DFT results

| crystal | symmetry | case | method | result | experiment |
|---|---|---|---|---|---|
| monoclinic InGaO3 | - | - | GGA-PBE | unit-cell parameter a 13.18 Å; b-axis length 3.261 Å; lattice parameter c 6.078 Å; ρ_calc 6.042 g/cm^3; average nearest-neighbour interatomic distance 1.922 Å; lattice parameter β (conventional cell) 101.8 ° | - |
| rhombohedral HfTaC2 | R-3m, rhombohedral | - | r²SCAN | unit-cell parameter a 3.215 Å; lattice parameter c 31.49 Å | - |
| trigonal SnPtS4 | P-3m1, trigonal | I_{S} (next to 3 Pt), substituted fraction x = 1/16 | r2SCAN+D3(BJ) | unit-cell parameter a 3.624 Å; lattice parameter c 11.49 Å; doped-site bond distance d_avg, averaged over the 3 nearest neighbours 2.733 Å; ΔV_atom/V_atom 4.586 % | - |
| Sc5InN6 | P2/m | - | GGA-PBE | unit-cell parameter a 5.576 Å; b-axis length 3.223 Å; lattice parameter c 7.873 Å | - |
| trigonal Ga8Te3Se3S2 | P3m1, trigonal | - | PBE+D3(BJ) | unit-cell parameter a 3.856 Å; lattice parameter c 32.09 Å | - |
| cubic Zr4Co7Ge6 | Im-3m, cubic | Hf_{Zr}, 25% Hf doping | GGA-PBE | unit-cell parameter a 7.874 Å; doped-site bond distance d_avg, averaged over the 12 nearest neighbours 2.806 Å; ΔV_atom/V_atom -0.276 % | - |
| rhombohedral TiNbC2 | R-3m, rhombohedral | Ta_{Nb}, substituted fraction x = 1/7 | GGA-PBEsol | unit-cell parameter a 3.097 Å; lattice parameter c 15.12 Å; doped-site bond distance d_avg, averaged over the 6 nearest neighbours 2.198 Å; ΔV_atom/V_atom -0.011 % | - |
| tetragonal NbP | I4_1md, tetragonal | -2% biaxial strain in the (001) plane | GGA-PBE | unit-cell parameter a 3.276 Å; lattice parameter c 11.69 Å | unstrained NbP (β, NbAs type, I41md): a = 3.334, c = 11.378 Å |
| defect chalcopyrite CdGa2S4 | I-4, tetragonal | Br_{S}, substituted fraction x = 1/20 | GGA-PBEsol | unit-cell parameter a 5.582 Å; lattice parameter c 10.26 Å; doped-site bond distance d_avg, averaged over the 3 nearest neighbours 2.648 Å; ΔV_atom/V_atom 2.936 % | - |
| half-Heusler LiMgP | F-43m | - | r²SCAN | unit-cell parameter a 5.976 Å | a = 6.023 Å (C1) |
| In2Al2PAs3 | Cm | - | GGA-PBEsol | unit-cell parameter a 13.68 Å; b-axis length 4.111 Å; lattice parameter c 7.134 Å; ρ_calc 4.536 g/cm^3; average nearest-neighbour interatomic distance 2.467 Å; lattice parameter β (conventional cell) 100.1 ° | - |
| tetragonal Hf2ZrCN2 | I4mm, tetragonal | Ti_{Hf} (next to 1 C and 5 N), 25% Ti doping | r²SCAN | unit-cell parameter a 3.215 Å; lattice parameter c 13.63 Å; doped-site bond distance d_avg, averaged over the 6 nearest neighbours 2.256 Å; ΔV_atom/V_atom -2.244 % | - |
| R8 Si | R-3, rhombohedral | - | GGA-PBEsol | unit-cell parameter a 9.363 Å; lattice parameter c 5.604 Å | - |
| tetragonal Pb2ZrTiO6 | P4mm, tetragonal | - | r²SCAN | unit-cell parameter a 5.646 Å; lattice parameter c 4.325 Å | - |
| rhombohedral GaAlO3 | R3c, rhombohedral | Si_{Ga}, substituted fraction x = 1/8 | GGA-PBEsol | unit-cell parameter a 4.892 Å; lattice parameter c 13.24 Å; doped-site bond distance d_avg, averaged over the 6 nearest neighbours 1.838 Å; ΔV_atom/V_atom 0.343 % | - |
| monoclinic HfO2 | - | - | GGA-PBE | unit-cell parameter a 5.164 Å; b-axis length 5.208 Å; lattice parameter c 5.346 Å; ρ_calc 9.863 g/cm^3; average nearest-neighbour interatomic distance 2.089 Å; lattice parameter β (conventional cell) 99.65 ° | a = 5.116, b = 5.172, c = 5.295 Å (on the paper's own axes), density 10.108 g/cm³ (monoclinic, baddeleyite type, 298 K, X-ray density) |